Computed values

| formula | space group | case | method | remark | result | measured |
|---|---|---|---|---|---|---|
| dolomite MgCaC2O6 | - | - | mBJ | doubtful | hole effective mass (harmonic mean over directions) 6.189 m_e | - |
| 2H-WSSe | - | -1% biaxial strain in the (0001) plane | PBE+D3(BJ) | - | hole effective mass (harmonic mean over directions) 0.760 m_e; E_strain 3.153 meV per atom; mean biaxial stress (tension positive) -2.772 GPa | - |
| HfZr3S8 | P-4m2 | - | r2SCAN+rVV10 | - | hole effective mass (harmonic mean over directions) 0.417 m_e | - |
| MoWSe4 | - | two-dimensional (2D) nanosheet, +1% biaxial strain in its plane | PBE+SOC | - | hole effective mass (harmonic mean over directions) 0.450 m_e | - |
| Zr3Si3N8 | No. 159 | - | GGA-PBEsol | - | hole effective mass (harmonic mean over directions) 1.149 m_e | - |
| Ti3SrBa2O9 | No. 8 | -1% biaxial strain in the (001) plane | r²SCAN | doubtful | hole effective mass (harmonic mean over directions) 1.189 m_e | - |
| TiZr2HfO8 | No. 115 | - | GGA-PBEsol | doubtful | hole effective mass (harmonic mean over directions) 1.559 m_e | - |
| gallium(II) sulfide | No. 160 | +3.6% uniaxial strain along [0001] | r2SCAN+D3(BJ) | - | hole effective mass (harmonic mean over directions) 0.519 m_e | - |
| Sn2Ba3 | No. 96 | -1.5% uniaxial strain along [001] | DFT-LDA | - | hole effective mass (harmonic mean over directions) 0.790 m_e; E_strain 1.439 meV per atom; σ (uniaxial, tension positive) -0.809 GPa | - |
| SnGeSe2 | No. 31 | +0.8% biaxial strain in the (010) plane | SCAN | - | hole effective mass (harmonic mean over directions) 0.238 m_e | - |
| GeSi4 | R3m | +3% uniaxial strain along [11-20], other dimensions held | GGA-PBEsol | doubtful: the gap is so narrow that the bands may be inverted | hole effective mass (harmonic mean over directions) 0.197 m_e | - |
| Hf3ZrO8 | I-42m | -3% uniaxial strain along [001], other dimensions held | GGA-PBEsol | doubtful | hole effective mass (harmonic mean over directions) 1.481 m_e | - |
| PbSi3C4 | No. 156 | - | GFN1-xTB (tight binding) | - | hole effective mass (harmonic mean over directions) 1.504 m_e; G_H 108.5 GPa; Young's modulus (Voigt–Reuss–Hill average) 269.6 GPa; elastic stiffness constant C11 336.7 GPa; elastic stiffness constant C12 109.0 GPa | - |
| GaAlSc2O6 | No. 146 | +3.6% biaxial strain in the (0001) plane, other dimensions held | DFT-LDA | - | hole effective mass (harmonic mean over directions) 0.917 m_e | - |
| magnesium chromate | No. 63 | -2% uniaxial strain along [001] | GGA-PBEsol | - | hole effective mass (harmonic mean over directions) 2.034 m_e; E_strain 1.518 meV per atom; σ (uniaxial, tension positive) -1.721 GPa | - |
| AlGaIn2O6 | No. 146 | - | DFT-LDA | doubtful | hole effective mass (harmonic mean over directions) 1.601 m_e | - |
| Ti2ScYO7 | No. 5 | +2% uniaxial strain along [100] | GGA-PBEsol | - | hole effective mass (harmonic mean over directions) 1.797 m_e; E_strain 2.154 meV per atom; σ (uniaxial, tension positive) 2.504 GPa | - |
| Ga3In2N5 | No. 5 | -3% uniaxial strain along [010], other dimensions held | GGA-PBEsol | - | hole effective mass (harmonic mean over directions) 0.214 m_e; E_strain 9.116 meV per atom | - |
| AuK2As | No. 63 | +2% biaxial strain in the (001) plane, other dimensions held | GGA-PBEsol | - | hole effective mass (harmonic mean over directions) 1.328 m_e; E_strain 3.938 meV per atom; mean biaxial stress (tension positive) 1.071 GPa | - |
| CaPbHfTiO6 | Pm | - | r²SCAN | doubtful: the cell's symmetry or starting geometry may have kept it from a lower structure | hole effective mass (harmonic mean over directions) 1.691 m_e | - |
| half-Heusler titanium cobalt antimonide | - | at 2 GPa | LDA+U+SOC | - | hole effective mass (harmonic mean over directions) 0.815 m_e | TiCoSb (half-Heusler C1b, F-43m) at ambient pressure: hole mass = 0.59 m_e (single crystal, light holes, ARPES) |
| Ca2PI | No. 166 | +2.4% uniaxial strain along [11-20], other dimensions held | GGA-PBE | - | hole effective mass (harmonic mean over directions) 0.715 m_e; E_strain 3.568 meV per atom; σ (uniaxial, tension positive) 1.603 GPa | - |
| Ga2In2P3As | No. 160 | +3% uniaxial strain along [0001], other dimensions held | rSCAN | - | hole effective mass (harmonic mean over directions) 0.134 m_e | - |
| NaLiAs2Se4 | Cm | - | GGA-PBEsol | - | hole effective mass (harmonic mean over directions) 0.423 m_e | - |